Computed values

Compound & Space group & Method & Volume [Å^3/atom] & experiment \\
\hline
Mn11Pd21 & P4/mmm & r2SCAN & 14.8 & - \\
cubic CsF$_{3}$Pd & Pm-3m & r2SCAN & 16.7 & - \\
tetragonal C$_{9}$H$_{8}$N$_{4}$ & P4$_{2}$/n & r2SCAN+rVV10 & 10.6 & volume = 11.15 Å³/atom (130 K, diffraction) \\
orthorhombic CuHfRbS$_{2}$Te & Cmcm & r2SCAN+rVV10 & 25.9 & - \\
Y2ScAs3 & I4/mmm & r2SCAN & 23.4 & - \\
monoclinic Ge$_{4}$Np$_{2}$Tc$_{3}$ & P2$_{1}$/c & r2SCAN & 17.9 & - \\
tetragonal Ge$_{3}$Ni$_{12}$Rh & P4/mmm & r2SCAN & 11.2 & - \\
monoclinic B$_{4}$Co$_{3}$O$_{12}$Pa & C2 & r2SCAN+U & 10.1 & - \\